Q: What does PBE give for Ba2LaCu2InO7 in Pmm2?
A: The volume is 15.4 Å3/atom.

Experiment gives HgTe (F-43m) a volume of 34.01 Å³/atom (diffraction).
Task: estimate the SCAN result for cubic HgTe in F-43m.
Answer: volume 34.1 Å3/atom

Task: estimate the PBE result for BiSbS3 in C2.
Answer: volume 28.9 Å3/atom

Q: What does PBEsol give for the cobalt germanide CoGe2 in Cmce?
A: The volume is 14.1 Å3/atom.